Calculated properties

At the DFT (r2SCAN) level, a neutral Ba vacancy in BaPd3Cu2 [P6/mmm] (Ba-rich) shows a formation energy of 4.29 eV.

At the DFT (r2SCAN) level, PdTi$_{15}$S$_{32}$ [R3m] shows a shear modulus of 32 GPa and a Young's modulus of 79 GPa.

According to DFT (PBEsol), Sc$_3$Ni$_2$Si$_3$ [Cmcm] has a bulk modulus of 133 GPa.

According to DFT (r2SCAN), Ba$_4$InTaO$_8$ [Cmmm] has a density of 6.97 g/cm³, an energy above competing phases of -33 meV/atom and a cohesive energy of 5.89 eV/atom.

According to DFT (r2SCAN), a Sr$_2$InAl$_3$(001) slab [Cm] has a surface energy of 0.60 J/m2.

According to DFT (r2SCAN), the (211) surface of HoRh2 [Fd-3m] has a work function of 3.88 eV.

At the r2SCAN+rVV10 level, the (111) surface of Cd2Ge2SbAs3 [C2] shows a surface energy of 0.64 J/m2.

According to RPBE, a Ta$_2$NbAu$_2$(001) slab [I4/mmm] (remark: on (001), next to Au and Ta) has an energy of H2's fragments side by side in RPBE of 0.00 eV.

When CuAlS2 (I-42d) is measured, the band gap is 3.5 eV (optical absorption and thermoreflectance). At the HISS level, chalcopyrite CuAlS$_2$ shows a theoretical band gap by HISS of 3.63 eV and a theoretical excess of the least direct gap over the band gap by HISS of 0.00 eV.

At the rev-vdW-DF2 level, Sn$_3$TeSe$_2$ [P$\bar{3}$m1] shows a density of 6.14 g/cm³, an energy above competing phases of 8 meV/atom and a states at Fermi level of 0.01 per eV per atom.

According to RPBE, the (210) surface of InTe [Fm-3m] (remark: perhaps lowered by a distortion) has a surface energy of 0.12 J/m2.

According to DFT (r2SCAN), Hf3InN [Pm-3m] has a mean surface energy of the equilibrium shape of 1.53 J/m², a share of the equilibrium shape on its main form of face of 49 %, a flatness of the equilibrium shape of 1, an elongation of the equilibrium shape of 1, a sphericity of the equilibrium shape of 0.94 and a formation energy of a 5 nm particle of -0.582 eV per atom.

According to hybrid DFT (HSE06), Zn$_2$Mn$_3$O$_8$ [P6$_3$mc] has a formation energy of -1.63 eV/atom.

At the DFT (r2SCAN) level, CaCo$_2$P$_2$ [I4/mmm] shows a formation energy of -0.86 eV/atom.

According to RPBE, a RhBiSb(100) slab [P2$_1$/c] has an adsorption energy of CO by RPBE of -1.23 eV, an adsorption energy of COOH by RPBE of -0.25 eV and an adsorption energy of CO less that of COOH by RPBE of -0.98 eV.

According to DFT (r2SCAN), Sm2Ir2Ga [Immm] has a density of 12.02 g/cm³, an energy above competing phases of -9 meV/atom and a states at Fermi level of 0.52 per eV per atom.

At the the study of adsorption in HSE06 (starting from r2SCAN's structures) level, a K$_2$AgAs(100) slab [Cmcm] shows an adsorption energy of CO by HSE06 of -0.22 eV.

According to DFT (r2SCAN), Be$_{15}$FeO$_{16}$ [Cm] has a formation energy of -2.82 eV/atom.

At the DD-r2SCANH with spin-orbit coupling level, Zn2Ti3O8 [P4332] shows an excess of the least direct gap over the band gap by DD-r2SCANH of 0.00 eV.

At the DFT (r2SCAN) level, a LaNiO$_3$(121) slab [Pnma] shows an adsorption energy of H by r2SCAN of -2.001 eV.

According to r2SCAN+rVV10, NaLaS$_2$ [I4$_1$/amd] has a bulk modulus of 49 GPa.

At the DFT (r2SCAN) level, a dilute Zr impurity in Ti$_4$BN$_2$ [Cmcm] shows a heat of solution of Zr of -0.15 eV, a heat of solution of Zr at saturation of 0.19 eV and a change of volume by one atom of Zr of 5.7 Å³.

According to band alignment in G0W0 (on r2SCAN's bands), a SrTa$_4$O$_{11}$(11$\bar{2}$0) slab [P6$_3$22] (remark: about 1.1 eV less on a face of like energy) has an ionisation energy by G0W0 of 9.14 eV and an electron affinity by G0W0 at the most stable face of 3.67 eV.

According to r2SCAN+rVV10, a CoGa$_3$(NO$_2$)$_4$(NO$_3$)$_{16}$(10$\bar{1}$) slab [C2] (spin polarization neglected) has a surface energy of 0.22 J/m2.